Ca<sub>4</sub>OP<sub>2</sub> (I4/mmm, #139) / LDA / conduction-band effective mass 0.26 mₑ
Al<sub>3</sub>GaO<sub>6</sub> (R3, #146), +2.4% biaxial strain in the (0001) plane, other dimensions held / r²SCAN / calculated energy band gap 4.7 eV; vs measured: Al3GaO6 (alloy, R-3c): band gap = 7.88 eV (film, XPS energy-loss onset)